We ran hybrid DFT (HSE06) on thallium iron oxide (TlFeO2) (I-42d, tetragonal) and found that its computed least direct gap is 3.30 eV. When VMn4B2P (I4/mcm, tetragonal) is calculated with DFT (r2SCAN), the computed band gap is 0.00 eV. We ran LDA against the same mixture on La(CN2)I (P21/m, monoclinic) (compare: mixture) and found that its energy in LDA above the mixture of its competing phases is 2 meV per atom. When lithium thallium magnesium telluride (LiTlMgTe2) (P42/mmc, tetragonal) is calculated with hybrid DFT (HSE06), the computed band gap is 1.97 eV. When yttrium aluminum fluoride (YAlF6) (R-3, rhombohedral) is calculated with r2SCAN0, the volume is 14.5 Å³ per atom. When vanadium cobalt phosphide (VCoP) (Pnma, orthorhombic) (NM calculation) is calculated with DFT (r2SCAN), the density is 6.97 g/cm³, the cohesive energy is 5.07 eV/atom and the states at Fermi level is 0.833 per eV per atom. When bismuth cadmium sulfide (Bi2CdS4) (I-42d, tetragonal) is calculated with r2SCAN+rVV10, the net moment is 0.00 μB per atom. When titanium manganese antimonide (TiMnSb2) (P-3m1, trigonal) is calculated with DFT (r2SCAN), the net moment is 1.11 μB per atom. When RhTeCl (C2/m, monoclinic) is calculated with evGW0, the computed band gap is 1.35 eV. Measurements on it find a band gap of 0.7 eV (295 K, transmission EELS excitation onset). We ran DD-RSH-CAM on K4H3(BH4) (R3m, rhombohedral) and found that its computed band gap is 6.62 eV. When potassium niobium oxide (K3Nb5O10) (Amm2, orthorhombic) is calculated with DFT (PBEsol), the net moment is 0.00 μB per atom. We ran DFT (r2SCAN) on Co4ZnAl3 (Im-3m) and found that its volume is 11.3 Å³ per atom. When cesium sodium lanthanum phosphide (Cs2NaLaP2) (P-4m2, tetragonal) is calculated with DFT (r2SCAN), the volume is 34.7 Å³ per atom. We ran hybrid DFT (HSE06) on MgTaO2N (Cc) and found that its computed least direct gap is 4.16 eV, its density is 7.50 g/cm³ and its energy above competing phases is 92 meV/atom. When rhombohedral perovskite LaAlO3 is calculated with hybrid DFT (HSE06), the static permittivity is 26.2. In the lab, it shows a static permittivity of 23 (perovskite, ceramic, at microwave frequency). We ran DFT (PBE) on beryllium manganese fluoride (BeMnF4) (I-4, tetragonal) and found that its net moment is 0.00 μB per atom. We ran DFT (r2SCAN) on intermetallic PtAu8In (Cmmm, orthorhombic) and found that its net moment is 0.00 μB per atom. When strontium yttrium gold telluride (SrYAuTe3) (Cmcm, orthorhombic) is calculated with hybrid DFT (HSE06), the computed least direct gap is 1.46 eV. We ran DFT (r2SCAN) on CuNi2O3 (P3121) and found that its largest atomic moment is 1.53 μB, its magnetisation is 0.00 T and its lead of parallel spins over the best other order is -47 meV per magnetic atom. When (C4H4N2)(C2Cl2) (Pmmm, orthorhombic) is calculated with r2SCAN+D4, the volume is 24.1 Å³ per atom. When lanthanum manganese cobalt germanide (LaMnCoGe2) (P4/nmm, tetragonal) is calculated with DFT (r2SCAN), the energy of formation is -0.60 eV per atom. We ran r2SCAN+U+rVV10 on SrLaFeO4 (I4mm) and found that its largest atomic moment is 3.85 μB, its magnetisation is 0.00 T and its lead of parallel spins over the best other order is -234 meV per magnetic atom. Measurements on SrLaFeO4 (K2NiF4 type, I4/mmm) find an ordered moment of 4.96 μB (single crystal, for Fe). We ran r2SCAN+U on rubidium iron fluoride (Rb2FeF5) (Pnma, orthorhombic) and found that its energy of formation is -2.92 eV per atom. We ran r2SCAN+U on iron titanium oxide (Fe7TiO12) (Cm, monoclinic) and found that its volume is 10.8 Å³ per atom. When potassium cadmium scandium telluride (KCd2ScTe4) (P-3m1, trigonal) is calculated with DFT (r2SCAN), the density is 4.98 g/cm³ and the cohesive energy is 3.01 eV/atom. When Fr2BeOs(CN)6 (Fm-3m) is calculated with r2SCAN+rVV10, the shear modulus is 16 GPa and the Young's modulus is 45 GPa. When hafnium tantalum carbide (Hf3TaC4) (R-3m, rhombohedral) is calculated with DFT (r2SCAN), the volume is 12.1 Å³ per atom. When tantalum vanadium phosphide (Ta2V3P) (P63/mmc, hexagonal) is calculated with DFT (r2SCAN), the density is 10.54 g/cm³, the cohesive energy is 6.05 eV/atom and the states at Fermi level is 0.74 per eV per atom. When MnPdTe (P4/nmm) is calculated with r2SCAN+rVV10, the density is 8.20 g/cm³, the energy above competing phases is 80 meV/atom, the cohesive energy is 3.89 eV/atom and the states at Fermi level is 0.01 per eV per atom. When Li2(N3)Cl (Ibam) is calculated with DFT (PBE), the density is 1.55 g/cm³ and the cohesive energy is 4.10 eV/atom. We ran r2SCAN+rVV10 on SnClF (Pnma, orthorhombic) and found that its energy of formation is -1.83 eV per atom. When intermetallic NaCaCd4 (F-43m, cubic) is calculated with DFT (r2SCAN), the density is 5.76 g/cm³, the energy above competing phases is 9 meV/atom, the cohesive energy is 1.48 eV/atom and the states at Fermi level is 0.42 per eV per atom.